When unstrained AlH3 (Pnnm) is measured, the volume is 9.52 Å³/atom (293 K, diffraction). We ran PET-OMat-S+D3(BJ) (machine-learned potential) on γ-aluminum trihydride (-1.5% equibiaxial strain in (010)) and found that its volume is 9.1 Å³ per atom. We ran HSE06 hybrid DFT on 2H-BaMnO3 (space group P63/mmc) and found that its net spin moment is 0.60 μB per atom. We ran BLYP on cubic perovskite silver metaniobate (remark: doubtful: the differences between the cells may be largely numerical noise or rounding) and found that its hole effective mass (harmonic mean over directions) is 1.642 m_0. When W3CrB8 (space group No. 156) is calculated with GGA-PBE, the volume is 8.9 Å³ per atom. We ran HSE06@PBE on ordered KCl0.6Br0.4 (space group No. 71) and found that its calculated lowest direct bandgap is 5.820 eV. We ran GGA-PBEsol on NiAl7 (space group P-6m2) and found that its density of states N(E) averaged over approximately E_F ± 0.2 eV is 0.395 states/eV per atom. As measured, unstrained CsCl (Pm-3m) has a band gap of 8.3 eV. When α-caesium chloride (-1% equibiaxial strain in (111)) is calculated with GLLB-SC, the calculated E_gap is 9.28 eV. We ran GGA-PBE on Mn (elemental manganese) (space group No. 69) (pressure: 5 GPa) and found that its largest Mn–ligand distance in the first coordination shell is 2.826 Å and its (V − V_0)/V_0 is -2.523 %.